With r²SCAN, we obtain for 3R-CuInO$_2$ an electron density of states mass of 0.51 m_e, an effective density of conduction states at 300 K of 9.1e+18 per cm³, a distance to the next conduction band of 3.65 eV, a hole mass of 2.7 m_e, a hole density of states mass of 13 m_e and an effective density of valence states at 300 K of 1.2e+21 per cm³. Calculations on C$_7$H$_7$ClN$_2$ [Cc] with r2SCAN+rVV10 yield a distance to the next valence band of 0.06 eV. With r²SCAN, we obtain for LaNiRhGaSb [P4/nmm] a reflectance (450 nm) of 43 %, a reflectance (550 nm) of 49 %, a reflectance (633 nm) of 53 % and a reflectance (650 nm) of 53 %. With r²SCAN, we obtain for NaLi$_2$NpO$_4$ [Cm] a distance to the next valence band of its spin of 0.49 eV. Calculations on CsKSn$_2$O$_3$ [R$\bar{3}$m] with r2SCAN+rVV10 yield a mean electron mass of 0.44 electron masses. Calculations on CaHfCu4Al2 [P-6m2] with r²SCAN yield a plasma frequency of 3.86 eV, a rms Fermi velocity of 4.79 ×10⁵ m/s, a resistivity times mean free path of 17.7 ×10⁻¹⁶ Ω m², a lowest plasma frequency of 2.15 eV, a highest plasma frequency of 4.48 eV and a resistivity times mean free path along best axis of 13.9 ×10⁻¹⁶ Ω m². With r2SCAN+U, we obtain for CaCo(AsO4)(OH) [P212121] an elastic constant (C44) of 46.6 GPa, an elastic constant (C55) of 46.1 GPa and an elastic constant (C66) of 45.6 GPa. Calculations on Ti$_8$V$_2$Fe [C2/m] with r²SCAN yield an energy of formation of 0.0 eV per atom. Calculations on C$_7$H$_8$KNO$_3$ [P2$_1$/c] with r2SCAN + SOC yield a valence spin splitting of 0.00 meV, a valence spin splitting coefficient α of 0.00 eV Å, a conduction spin splitting of 0.00 meV and a conduction spin splitting coefficient α of 0.00 eV Å. Calculations on Ta$_3$WRu$_2$ [P4/mmm] with r²SCAN yield a volume of 16 Å³ per atom. Calculations on Ru$_5$Pt$_4$ [I4/mmm] with r²SCAN yield a bulk modulus of 304 GPa. With r2SCAN + SOC, we obtain for Ti(SeO$_3$)$_2$ [P2$_1$/c] a r2SCAN gap with the coupling of 2.91 eV. Calculations on Sr$_2$Au$_4$InAl$_3$ [P$\bar{4}$m2] with r²SCAN yield an energy of formation of -0.7 eV per atom. When CaSe (cubic, Fm-3m) is measured, the formation enthalpy is -364 kJ/mol. Calculations on CaSe [R3m] with r2SCAN+rVV10 yield an energy of formation of -2.2 eV per atom. With r²SCAN, we obtain for TaRu3 [Pnma] a permittivity at 633 nm (ε1) of -1.0 and a permittivity at 633 nm (ε2) of 41. With r²SCAN, we obtain for TlIn$_2$F$_7$ [Cmmm] a mean electron mass of 1.70 electron masses. Calculations on MnTi(BO3)2 [R-3] with r2SCAN+U shifted to the HSE06 gap yield an onset of direct absorption at 1 per μm of 3.39 eV, a theoretical onset above band gap of 0.03 eV, an onset of direct absorption at 10 per μm of 3.51 eV, a direct absorption at 589 nm of 0.00 per μm and an efficiency of an ideal solar cell 0.5 μm thick by direct absorption of 1.7 %. Calculations on TaNbSe$_4$ [P$\bar{6}$m2] with r2SCAN+rVV10 yield a plasma frequency of 1.78 eV, a rms Fermi velocity of 3.03 ×10⁵ m/s, a resistivity times mean free path of 50.7 ×10⁻¹⁶ Ω m², a lowest plasma frequency of 1.26 eV, a highest plasma frequency of 1.99 eV and a resistivity times mean free path along best axis of 39.5 ×10⁻¹⁶ Ω m². With r²SCAN, we obtain for Zr$_4$RhCu [Cmmm] a permittivity at 633 nm (ε1) of -5.0 and a permittivity at 633 nm (ε2) of 30. When KCeS2 (R-3m) is measured, the ordered moment is 0.32 μB (delafossite, rhombohedral, for Ce, 0.072 K, neutron powder diffraction). Calculations on KCeS$_2$ [R$\bar{3}$m] with r2SCAN+rVV10 yield a site moments (Ce) of 0.99 μB. With r²SCAN, we obtain for BaPd$_4$F$_{12}$ [Im$\bar{3}$m] a Curie Weiss temperature of -270 K. Calculations on BaSe2O5 [P21/c] with r²SCAN yield a hole mass (along a) of 3.1 m_e, a hole mass (along b) of 9.8 m_e and a hole mass (normal to the ab plane) of 15 m_e. Calculations on La3Mg3IrPd2 [P-62m] with r²SCAN yield a states at Fermi level with spin-orbit coupling of 0.67 per eV per atom. Calculations on IrP$_2$ [P2$_1$/c] with r2SCAN shifted to the HSE06 gap yield a refractive index at 589 nm (at 34° from a) of 4.15, a refractive index at 589 nm (at 55° from c) of 4.50 and a refractive index at 589 nm (along b) of 4.64.